We ran HSE06@PBE on MgZn₂O₃ (I4̄m2, tetragonal) (+0.5% biaxial strain in the (100) plane) and found that its calculated band gap is 3.20 eV. In the lab, MgZn2O3 (alloy, P63mc) shows a band gap of 3.99 eV (film, optical transmission).